rutile titanium dioxide (1 1 0) (#136), 13.0 Å film | HSE06 hybrid DFT | ionization potential: 8.42 eV [expt.: ionisation energy 8 eV ((110) face)]
B1 yttrium monosulfide (0 0 1), 8.3 Å film | LDA (VWN) | density of states within about 0.2 eV of the Fermi level: 0.350 states/eV per atom
TiZrSi4 (1 1 0) (#22), 4.2 Å film | r2SCAN meta-GGA | work function: 3.59 eV
Bi2Li9Sb (#71) | DFT (PBEsol) | hole mass (harmonic mean over directions): 0.232 m_e | shear modulus (Hill average): 24.69 GPa | Young's modulus (Hill average): 58.61 GPa | highest zone-centre vibration of the computed cell: 388.4 cm⁻¹ | energy of mixing from Li3Sb and Li3Bi in the Fm-3m structure: 1.159 meV/atom | Poisson's ratio (Hill average): 0.187
tin dioxide (SnO2) (#152), (0001) facet, 8.3 Å film | DFT (PBEsol) | ionization potential: 7.42 eV [expt.: SnO2 (P42/mnm): ionisation energy 7.9 eV (valence band maximum relative to vacuum)]
Pb2Al2La (10-11) (#164), 3.6 Å film | DFT (PBE) | density of states within about 0.2 eV of the Fermi level: 0.896 states/eV per atom
AlNiCoTi (#99) | DFT (PBE) | volume: 12.8 Å³ per atom
SbVS4 (#10) | PBE+D3(BJ) (remark: doubtful) | density of states within about 0.2 eV of the Fermi level: 0.395 states/eV per atom
Ti2NbN3 (I4/mmm), (001) surface, 19.4 Å film | optB86b-vdW (remark: doubtful: it includes the strain energy of another functional's geometry) | surface energy: 1.74 J/m²
ReW3O12 (#123) | r2SCAN meta-GGA (remark: doubtful) | density of states within about 0.4 eV of the Fermi level: 0.113 states/eV per atom
ZrCeO2S2 (#160) | DFT (PBE) (remark: doubtful) | hole mass (harmonic mean over directions): 1.343 m_e
β-NaFeO2-type magnesium silicon nitride (0 1 0), 6.5 Å film | HSE06@PBE | calculated band gap: 3.88 eV [expt.: bulk MgSiN2 (Pna21): band gap 5.6 eV (X-ray emission and absorption)]
zinc-blende SnGe (1 1 0), 4.3 Å film, hydrogen-capped | DFT (PBE) | ionization potential: 4.81 eV
TiSeTe (#160), freestanding sheet, 3 layers | PBE+D3(BJ) | work function: 5.26 eV
GeBiSbTe4 (#160) | HSEsol | calculated band gap: 0.60 eV [expt.: GeBiSbTe4 (trigonal, R-3m): band gap 0.2 eV]
MgAl2 (Cmmm), neutral B interstitial, 36-atom cell | DFT (PBE) | density of states within about 0.4 eV of the Fermi level: 0.393 states/eV per atom
marcasite-type nickel diantimonide (0 1 0), 15.7 Å film | DFT-LDA | work function: 4.69 eV
AlNaSi (#129), Al-site Zn, under +0.75% of biaxial strain in the (001) plane, 1 in 8 | PET-OMat-S (machine-learned potential) | substitution energy: 0.32 eV
Ti6CN5 (1 0 0) (#12), 9.0 Å film | DFT (PBE) | work function: 3.06 eV
TiTaAl2 (P2/m), Sn substituting for Al (next to 6 Al, 2 Ta and 4 Ti), 1 in 18 | DFT (PBE) | substitution energy: 0.28 eV
CuSe2 (Pnnm), (010) surface, 12.5 Å film | r2SCAN+rVV10 | density of states within about 0.2 eV of the Fermi level: 0.514 states/eV per atom
Al2Ga2P3As (0 1 0) (#8), 5.9 Å film | HSE06@PBE | calculated band gap: 1.76 eV
lithium metathiogermanate (Li2GeS3) (#9) | r2SCAN meta-GGA (remark: doubtful: it includes the strain energy of another functional's geometry) | formation energy: -1.04 eV per atom
CuAgAs2S2 (1 0 0) (#31), 5.8 Å film | DFT (PBE) | ionization potential: 5.01 eV
NbHfS4 (#10), freestanding sheet, 3 layers | PBE+D3(BJ) (remark: doubtful) | density of states within about 0.2 eV of the Fermi level: 0.406 states/eV per atom
TiZrN2 (11-20) (#166), 9.3 Å film | DFT (PBE) (remark: doubtful) | density of states within about 0.2 eV of the Fermi level: 0.343 states/eV per atom
TiZrSrBaO6 (#25) | DFT (PBEsol) | mean electronic relative permittivity: 5.538 | long-wavelength refractive index (mean over directions): 2.353
MoSnS4 (#59), freestanding sheet, 1 layer | DFT-LDA | density of states within about 0.2 eV of the Fermi level: 0.321 states/eV per atom
PbMg, (100) slab, about 11 Å thick (on the ordered crystal's own axes), with Zn for the outermost Mg | WC | work function: 3.78 eV
Ga3PAsSb (1 0 0) (#44), 4.0 Å film | DFT (PBE) | surface energy: 0.42 J/m²
MoW3SSe7 (#156) | rev-vdW-DF2 | lattice constant a: 3.285 Å | lattice constant c: 25.99 Å
monoclinic gallium telluride, freestanding sheet, 2 layers | PBE0@PBE | calculated band gap: 2.42 eV [expt.: GaTe (C2/m): band gap 1.67 eV (nanostructure, 4 layers, room-temperature photoluminescence peak)]